Calculations on Al4PdSc5 (space group P4/mmm) with HSE12+SOC yield a calculated band gap Eg of 0.0 eV.

With r2SCAN+rVV10, we obtain for Hg6S4SeTe (space group P3m1) a calculated band gap Eg of 0.0 eV.

Calculations on β-WB (space group Cmcm) (+2.4% biaxial strain in the (001) plane) with HSE06 yield a calculated band gap Eg of 0.0 eV. In experiments on unstrained WB (Cmcm), the band gap is 0 eV (a metal, no gap).

Calculations on rorisite (CaClF) (-2.4% biaxial strain in the (001) plane) with evGW@r2SCAN yield a calculated band gap Eg of 10.1 eV.

Calculations on SSe7Sn3Ti (space group P3m1) with HSE06+D3(BJ) yield a calculated band gap Eg of 0.6 eV.

Calculations on AgHgIS (space group Pmma) (+2.4% biaxial strain in the (001) plane) with LDA yield a calculated band gap Eg of 1.1 eV.

Calculations on Fe13Ge3 (space group Pm-3m) (-0.75% biaxial strain in the (001) plane) with HSE06 yield a calculated band gap Eg of 0.0 eV.

Calculations on As4Ca2HgMg (space group I-4m2) with AM05 yield a calculated band gap Eg of 0.0 eV.

Calculations on CdPbSe4Sn2 (space group P2/m) with HSE12s yield a calculated band gap Eg of 0.0 eV.

Calculations on H3Li3MoO3 (space group R3) with DD-RSH-CAM yield a calculated band gap Eg of 5.3 eV.

With HSE06, we obtain for ZrNb3Se8 (space group R-3m) a calculated band gap Eg of 0.0 eV.

Calculations on PtRu3 (space group Imm2) with r2SCAN yield a calculated band gap Eg of 0.0 eV.

With HSE06, we obtain for Au2BaGe (space group P6_3/mmc) a calculated band gap Eg of 0.0 eV.

Calculations on NaCl-type CdS with r2SCAN yield a calculated band gap Eg of 0.7 eV. As measured, CdS (wurtzite, P63mc) has a band gap of 2.42 eV (at Γ).

With PBEsol, we obtain for HfO4V (space group I4_1md) (+0.5% uniaxial strain along [100]) a calculated band gap Eg of 0.0 eV.

Calculations on Ir6TiV (space group P-6m2) (at 20 GPa) with PBEsol+DMFT yield a calculated band gap Eg of 0.0 eV.

Calculations on Ge5Ni4V2 (space group Ibam) (+2% uniaxial strain along [100]) with HSE12 yield a calculated band gap Eg of 0.0 eV.

With HSE06@PBE, we obtain for Ge2SeSn2Te3 (space group Cm) a calculated band gap Eg of 0.7 eV.

With GW (G₀W₀@r2SCAN), we obtain for Cl4Os (space group Cmmm) (-1% biaxial strain in the (001) plane) a calculated band gap Eg of 2.3 eV.

Calculations on OSY (space group C2/m) (Cm order with 54% unlike pairs) with HSE06 yield a calculated band gap Eg of 3.6 eV.

With revTPSS, we obtain for Bi2PbSe2Te2 (space group P2/m) (+3% uniaxial strain along [100], other dimensions held) a calculated band gap Eg of 0.4 eV.

With TASK, we obtain for CO3Pb (space group Pmmn) (on the lattice of BaCO3) a calculated band gap Eg of 4.7 eV. In experiments on unstrained CO3Pb (Pnma), the band gap is 4.4 eV.

With GW (G₀W₀@r2SCAN), we obtain for C4H4I2 (space group P-1) a calculated band gap Eg of 4.9 eV.

With B1WC, we obtain for AsBaO6V (space group P-31c) a calculated band gap Eg of 2.9 eV.

Calculations on BaFeLaMg2 (space group P4/mmm) (-2% biaxial strain in the (001) plane) with HSE06 yield a calculated band gap Eg of 0.0 eV.

With r2SCAN0, we obtain for Mg3STe2 (space group Imm2) a calculated band gap Eg of 3.9 eV.

Calculations on Al4In2P3Sb3 (space group P3m1) (-2% biaxial strain in the (0001) plane) with PBEsol yield a calculated band gap Eg of 0.0 eV.

With optB86b-vdW, we obtain for L12 PdCu3 (space group Pm-3m) a calculated band gap Eg of 0.0 eV. When PdCu3 (Fm-3m) is measured, the band gap is 0 eV (a metal, no gap).

With SCAN+rVV10, we obtain for GaIn3N3As (space group P3m1) a calculated band gap Eg of 0.0 eV.

Calculations on Ni5Pt3 (space group I-4m2) with LDA yield a calculated band gap Eg of 0.0 eV.

Calculations on Al3As4B (space group R3m) with CAM-B3LYP yield a calculated band gap Eg of 4.2 eV.

With SOGGA, we obtain for Pb5S3Se3Sn (space group P4/mmm) a calculated band gap Eg of 0.0 eV.